Simulation summary

With HSEsol, we obtain for skippenite (Bi2Se2Te) (space group R-3m) (+2.4% uniaxial strain along [0001]) a theoretical smallest valence-to-conduction band gap at the same k-point of 1.413 eV and a median of the optical transition energies of 2.885 eV. Experimentally, unstrained Bi2Se2Te (alloy, R-3m) has a band gap of 0.25 eV (ARPES at 10-80 K). With r2SCAN, we obtain for tetragonal AgAlSe2 (silver aluminum selenide) (space group P-4m2) a theoretical smallest valence-to-conduction band gap at the same k-point of 1.305 eV. In the lab, AgAlSe2 (I-42d) shows a band gap of 2.55 eV. With GW (G0W0 from r2SCAN), we obtain for monoclinic GaAlBP3 (space group Cm) (using the GaAlBAs3 cell parameters) a theoretical smallest valence-to-conduction band gap at the same k-point of 2.218 eV. With PBEsol, we obtain for monoclinic Pb3Hg2S2Te3 (space group Cm) (+1.6% uniaxial deformation along [010], cell otherwise fixed) (remark: doubtful: the gap is so narrow that the bands may be crossed or inverted) a theoretical smallest valence-to-conduction band gap at the same k-point of 0.771 eV. With GLLB-SC, we obtain for monoclinic WAlO4 (tungsten aluminum oxide) (space group C2/m) a theoretical smallest valence-to-conduction band gap at the same k-point of 2.061 eV. With r2SCAN, we obtain for BaSrIn4O8 (space group Pm) a theoretical smallest valence-to-conduction band gap at the same k-point of 2.780 eV. With HSE03, we obtain for SiGe (space group P-6m2) a theoretical smallest valence-to-conduction band gap at the same k-point of 0.996 eV. Calculations on hexagonal Ga4SiC4 (space group P63mc) (ε_biax = +0.75% in the (0001) plane) with HSE06 yield a theoretical smallest valence-to-conduction band gap at the same k-point of 2.795 eV. With HSE06, we obtain for trigonal In6P4AsSb (space group P3m1) (at a pressure of 6 GPa) a theoretical smallest valence-to-conduction band gap at the same k-point of 0.269 eV. Calculations on rhombohedral Sb2S3 (space group R-3c) (at a pressure of 1.5 GPa) with HSEsol yield a theoretical smallest valence-to-conduction band gap at the same k-point of 1.535 eV and a median of the optical transition energies of 4.121 eV. Experiment gives Sb2S3 (Pnma) at ambient pressure a smallest direct gap of 1.72 eV (single crystal, direct, optical absorption). Calculations on H4SnNCl3 (space group R3) with PBEsol yield a theoretical smallest valence-to-conduction band gap at the same k-point of 1.786 eV. Calculations on rhombohedral BaNiCl6 (barium nickel chloride) (space group R-3m) with r2SCAN yield a theoretical smallest valence-to-conduction band gap at the same k-point of 0.200 eV.